First-principles data

Hg2Zn2S3Te (space group P3m1) was studied in PBE0, where its calculated VBM–CBM gap equals 0.6 eV.

Within TPSS, BaInO3 (space group Pm-3m) is found to have a calculated VBM–CBM gap of 0.0 eV.

SnNaCl₃ (space group R3c, rhombohedral) was studied in vdW-DF, where its formation energy from the elements equals -1.7 eV per atom.

Within r2SCAN, Y₂O₂Se (space group P3̄m1, trigonal) is found to have a formation energy from the elements of -3.4 eV per atom.

Within LDA (VWN), Ti₃S (space group R3̄c, rhombohedral) is found to have a mean density of states in a window of roughly ±0.2 eV centred on EF of 1.031 states/eV per atom.

Pb₂MgBr₅Cl (space group Cm, monoclinic) was studied in PBEsol, where its volume equals 30 A^3/atom.

Cd3Zn2S4Te (space group R3m) was studied in PET-OMat-S+D3(BJ) (machine-learned potential), where its formation energy from the elements equals -0.6 eV per atom.

Within PBEsol, RbTl₃S₂ (space group P4̄m2, tetragonal) (at 0.5 gigapascals) (remark: without LO-TO splitting) is found to have a highest optical phonon frequency at Γ of 179 1/cm.

Within PET-OMAD-S (machine-learned potential), BaTiNb2O8 (space group P-3m1) (remark: without LO-TO splitting) is found to have a highest optical phonon frequency at Γ of 930 1/cm.

Within PET-OMat-S (machine-learned potential), CoMnTiHf (space group P4mm, tetragonal) is found to have a formation energy from the elements of -0.3 eV per atom.

Within r2SCAN, Sn₂CuNiCo (space group P3m1, trigonal) (remark: without LO-TO splitting) is found to have a highest optical phonon frequency at Γ of 268 1/cm.

Within PET-OMat-S (machine-learned potential), IrPtSn4 (space group P4/mmm) is found to have a lowest q = 0 optical phonon frequency ν_opt (minus sign if imaginary) of 73.67 1/cm.

Within BEEF-vdW, Ti4CuAg (space group P4/mmm) (on the lattice of Ti4AuAg) is found to have a mean density of states in a window of roughly ±0.2 eV centred on EF of 0.759 states/eV per atom.

Ti₂ZrHfSi₂ (space group Cm, monoclinic) was studied in HSE06, where its volume equals 17 A^3/atom.

Within HSE06, PdPtRhZr (space group Pmmm, orthorhombic) is found to have a mean density of states in a window of roughly ±0.2 eV centred on EF of 0.572 states/eV per atom, an average electron speed at the Fermi level of 4.265 10⁵ m/s, a Hill-averaged shear modulus GH of 104.1 GPa, an aggregate Young's modulus Y (VRH) of 269.8 GPa, a Poisson's ratio (Voigt–Reuss–Hill average) of 0.296 and a polycrystalline longitudinal sound velocity of 5.226 km s⁻¹.

Within vdW-DF3-opt2, orthorhombic CsPbBr3 (space group Pnma) is found to have a volume of 37 A^3/atom. In experiments on CsPbBr3 (Pnma), the volume is 39.66 Å³/atom (293 K, diffraction).

ZnI2 (space group P-3m1) (on the lattice of ZnAt2) was studied in r2SCAN+D3(BJ), where its calculated lowest direct band-gap energy E_dir equals 2.752 eV. As measured, unstrained ZnI2 (I41/acd) has a band gap of 4.75 eV.

Mg3ZnAg2 (space group P4/mmm) was studied in PBEsol, where its electrical resistivity at 300 K equals 6 μΩ·cm.

Within r2SCAN+SOC, Zn₃Li (space group P6₃/mmc, hexagonal) is found to have a mean density of states in a window of roughly ±0.2 eV centred on EF of 0.231 states/eV per atom.

Within PBEsol, ScTaP2 (space group R-3m) is found to have a lowest q = 0 optical phonon frequency ν_opt (minus sign if imaginary) of 128.6 1/cm.

Within r2SCAN, fergusonite NbLuO₄ is found to have a volume of 12 A^3/atom.

Sn₂Cu₃Rh₆Si (space group Immm, orthorhombic) was studied in r2SCAN, where its formation energy from the elements equals -0.4 eV per atom.

Al₂GaN₃ (space group Immm, orthorhombic) was studied in PBEsol (remark: without LO-TO splitting), where its highest optical phonon frequency at Γ equals 645 1/cm.

Within r2SCAN, Zn₃Se₂Te (space group Pmm2, orthorhombic) (remark: without LO-TO splitting) is found to have a highest optical phonon frequency at Γ of 227 1/cm.

Within PBEsol, LuLa₃S₄TeSe (space group P1, triclinic) is found to have an effective mass of electrons of 0.61 m_0.

Within r2SCAN+D3(BJ), HgB₂C₈N₈ (space group P3̄m1, trigonal) ((0001) in-plane biaxial strain of +3%) is found to have a lowest q = 0 optical phonon frequency ν_opt (minus sign if imaginary) of 47.97 1/cm.

Within r2SCAN, Nb5Ru (space group P4/mmm) (-0.8% uniaxial strain along [100]) (remark: without LO-TO splitting) is found to have a highest optical phonon frequency at Γ of 251 1/cm.

ordered Mo₀.₅W₀.₅S₃ (space group C2/m, monoclinic) was studied in GFN1-xTB (tight binding), where its bulk modulus K equals 71 GPa.

Zn₃HgSTe₃ (space group Amm2, orthorhombic) was studied in vdW-DF2, where its volume equals 32 A^3/atom.

Within OFR2, B3 BeS (+2% (110) biaxial strain, out-of-plane dimension fixed) is found to have a calculated lowest direct band-gap energy E_dir of 5.450 eV.

VZr (space group P4/nmm, tetragonal) was studied in vdW-DF-cx, where its mean density of states in a window of roughly ±0.2 eV centred on EF equals 1.162 states/eV per atom and its average electron speed at the Fermi level equals 2.902 10⁵ m/s.

Within r2SCAN+rVV10, Ca2LaN2 (space group R-3m) is found to have a formation energy from the elements of -1.2 eV per atom.